Computed values

Task: estimate the rev-vdW-DF2 result for C2CuF6O6S2 (space group P-1).
Answer: volume per atom 12.6 Å³ per atom
In experiments on C2CuF6O6S2 (P-1), the volume is 13.02 Å³/atom (diffraction).